Calculated properties

At the WC level, a neutral Zr-on-Bi antisite in Zr2BiO2 (space group I4/mmm) (25-atom cell) shows a density of states within about 0.4 eV of the Fermi energy of 0.481 states/eV per atom.

According to DFT (PBEsol), Na5AuBrCl3 (space group Cm, monoclinic) (remark: doubtful) has a harmonic mean of the directional hole effective masses of 1.091 m_0.

According to hybrid DFT (HSE06), the CoSn2(100) surface (space group I4/mcm, tetragonal) (9.4 Å thick layer) has a calculated energy gap of 0.00 eV.

According to DFT (r2SCAN), Cu4Ge2S2TeSe3 (space group P1, triclinic) has a mass per unit volume of 5.384 g/cc, an average nearest-neighbor distance of 2.336 Å, a lattice parameter a of 6.753 Å, a unit cell dimension b of 6.758 Å, a cell length c of 6.773 Å and an avg. distance from Se to its 4 NNs of 2.401 Å.

At the hybrid DFT (HSE06) level, a neutral In vacancy (site 1 of 4) in a sheet of In2GaTeSe2 (36-atom supercell) (remark: doubtful) shows a CBM depth below vacuum of 5.29 eV.

At the r2SCAN+rVV10 level, an atomically thin sheet of Cu2CrSe4 shows a CBM depth below vacuum of 4.83 eV.

According to r2SCAN+SOC, the (110) surface of Au3Sn2Ge2 (space group C2/m) (11.3 Å film) has a density of states within about 0.2 eV of the Fermi energy of 0.344 states/eV per atom.

According to hybrid DFT (HSE06), a Pt substitutional in diamond cubic Sn (on 1 of 32 sublattice sites) (remark: doubtful: it includes the strain energy of another functional's geometry) has a substitution energy of 0.66 eV.

According to DFT (PBEsol), Hg2CuTi-type Mn2CoGe (remark: doubtful) has a density of states within about 0.4 eV of the Fermi energy of 0.781 states/eV per atom, an electron spin polarization in an energy window around EF of 64.11 % and a largest atomic spin magnetic moment of 2.651 Bohr magnetons.

In the lab, undoped Cu2CdGeS4 (orthorhombic wurtzite-like, Pmn21) shows a band gap of 2.05 eV (quoted from earlier experiment). According to HISS, a Hg dopant on a Cd site in wurtzite-stannite Cu2CdGeS4 (on 1 of 4 sublattice sites) has a calculated largest eigenvalue gap in the neighborhood of the Fermi level of 2.043 eV and a calculated occupied-unoccupied gap of 2.043 eV.

According to hybrid DFT (HSE06), SrW4O12 (space group Im-3m, cubic) has a density of states within about 0.4 eV of the Fermi energy of 0.123 states/eV per atom.

According to SevenNet-0 (machine-learned potential), the HfMoGe(100) surface (space group Pnma, orthorhombic) (13.9 Å thick layer) has a surface energy γ of 2.31 J/m^2.